First-principles data

Formula; Symmetry; Case; measured; Functional; Remark; Result
Ga2Al3As5; P1; Al_Ga^× (site 1 of 2), calculated in a cell of 30 atoms; -; DFT-PBEsol; -; "computed widest gap near the Fermi level 1.084 eV; computed gap between filled and empty levels 1.084 eV"
MgZn2O3; P3m1; Va_Mg^×, +0.75% equibiaxial strain in (0001) ∥ cubic {111}, supercell size: 24 atoms; MgZn2O3 (alloy, P63mc): band gap = 3.99 eV (film, optical transmission); DFT-PBE; -; "computed widest gap near the Fermi level 1.285 eV; computed gap between filled and empty levels 0.000 eV"
SnSi4C5; Cm; Cu_i^×, calculated in a cell of 30 atoms; -; GFN1-xTB (tight binding); -; "computed widest gap near the Fermi level 1.694 eV; computed gap between filled and empty levels 0.000 eV"
Mo4SeTe7; P3m1; -; -; DFT-HSE06; -; "computed widest gap near the Fermi level 0.817 eV; computed gap between filled and empty levels 0.817 eV"
Cd3SSe2; Cm; Va_Cd^× (site 4 of 6), calculated in a cell of 36 atoms; -; DFT-PBEsol; -; "computed widest gap near the Fermi level 0.751 eV; computed gap between filled and empty levels 0.000 eV"
CaPtO3; Cmcm; -; -; HSE06@PBE; -; "computed widest gap near the Fermi level 2.919 eV; computed gap between filled and empty levels 2.919 eV"
Ba3Zr2HfO9; P-3m1; Sr_Ba (site 2 of 2), 1 out of 6; -; HSE06@PBE; doubtful; computed widest gap near the Fermi level 5.102 eV
Bi2GeO5; Cmc21; Va_Bi^×, calculated in a cell of 32 atoms; Bi2GeO5 (orthorhombic, Cmc21): optical gap = 3.35 eV (powder, nanostructure, from absorption edge near 370 nm, nanosheet microflowers, UV-vis diffuse reflectance); DFT-PBEsol; -; "computed widest gap near the Fermi level 1.867 eV; computed gap between filled and empty levels 0.000 eV"
rock-salt sodium fluoride; Fm-3m; Li_i^×, calculated in a cell of 32 atoms; undoped NaF (Fm-3m): band gap = 11.5 eV (approximate value); DFT-PBEsol; -; "computed widest gap near the Fermi level 6.086 eV; computed gap between filled and empty levels 0.000 eV"
scandium orthoaluminate; R-3; Va_O^×, calculated in a cell of 40 atoms; -; DFT-r2SCAN; -; "computed widest gap near the Fermi level 3.076 eV; computed gap between filled and empty levels 1.779 eV"
ilmenite sodium metaantimonate; R-3; -; band gap = 3.6 eV (ilmenite); DFT-HSE06; -; "computed widest gap near the Fermi level 4.506 eV; computed gap between filled and empty levels 4.506 eV"
dicesium oxide; R-3m; Va_Cs^×, calculated in a cell of 36 atoms; undoped Cs2O (R-3m): band gap = 1.65 eV (powder, 4.2 K, optical absorption); B3LYP; -; "computed widest gap near the Fermi level 0.968 eV; computed gap between filled and empty levels 0.799 eV; net spin moment of the cell 1 μB; largest spin moment on one atom 0.241 μB"
FeSi-type ruthenium monosilicide; P213; -; band gap = 0.26 eV (electrical transport); DFT (LDA); -; "computed widest gap near the Fermi level 0.227 eV; computed gap between filled and empty levels 0.227 eV"
Cu2WP2Cl2; -; free-standing 2D crystal; -; DFT-HSE06; -; "computed widest gap near the Fermi level 1.582 eV; computed gap between filled and empty levels 1.582 eV"
Mg2CdZn3O6; P3m1; Ag_Zn (site 1 of 3), 1 out of 9; -; DFT-PBEsol; -; "computed widest gap near the Fermi level 0.406 eV; computed gap between filled and empty levels 0.000 eV"
4H-zinc monosulfide; P63mc; -; band gap = 3.85 eV (4H); DFT (LDA); -; "computed widest gap near the Fermi level 1.934 eV; computed gap between filled and empty levels 1.934 eV"
ScBiO3; R3c; Ti_Sc, 1 out of 6; -; HSEsol; -; "computed widest gap near the Fermi level 3.043 eV; computed gap between filled and empty levels 0.816 eV; net spin moment of the cell 1 μB; largest spin moment on one atom 0.779 μB"
Ga3AlP4; Amm2; N substituting for P (next to 4 Ga), 1 in 16; -; HSE06@PBE; -; "computed widest gap near the Fermi level 1.680 eV; computed gap between filled and empty levels 1.680 eV"
In2GaP3; P3m1; -; -; LAK; -; "computed widest gap near the Fermi level 1.454 eV; computed gap between filled and empty levels 1.454 eV"
W4SeS7; Cm; Va_S^× (site 5 of 7), calculated in a cell of 24 atoms; -; DFT-PBE; -; "computed widest gap near the Fermi level 0.551 eV; computed gap between filled and empty levels 0.551 eV"
InAlP2; P3m1; -; Al0.5In0.5P (alloy, F-43m): smallest direct gap = 2.61 eV (film, 6e+17 carriers per cm³, p-type cladding layer in laser structure, photoreflectance); HSE06@PBE; -; "computed widest gap near the Fermi level 2.337 eV; computed gap between filled and empty levels 2.337 eV"
zincochromite (zinc chromite); -; Va_O^×, calculated in a cell of 28 atoms; -; DFT-PBE; not the ground state; "computed widest gap near the Fermi level 1.219 eV; computed gap between filled and empty levels 1.219 eV"
GaAl2PAs2; P3m1; Va_Ga^×, calculated in a cell of 24 atoms; -; DFT-PBEsol; -; "computed widest gap near the Fermi level 0.960 eV; computed gap between filled and empty levels 0.000 eV"
GaAlN2; P3m1; Al_Ga^×, 36-atom simulation cell, -2% equibiaxial strain parallel to (0001); -; PBE0@PBE; -; "computed widest gap near the Fermi level 5.094 eV; computed gap between filled and empty levels 5.094 eV"